[DFT (PBEsol)] monoclinic La₃Al₃N₂O₆ (Cm, monoclinic), -1.5% uniaxial strain along [010]: volume = 15 Å³/atom
[WC] cubic CoAl₂O₄ (Fd-3m, cubic) (remark: not the ground state): largest spin moment on one atom = 2.571 μB; vs experiment: ordered moment 1.9 μB (spinel, for Co, 3 K, neutron powder diffraction)
[DFT-LDA] cubic Sn (Pm-3m, cubic): volume = 27 Å³/atom; vs experiment: Sn (I41/amd): volume 27.05 Å³/atom (diffraction)
[DFT (r2SCAN)] rhombohedral ScLuO₃ (R-3c, rhombohedral): theoretical band gap = 3.6 eV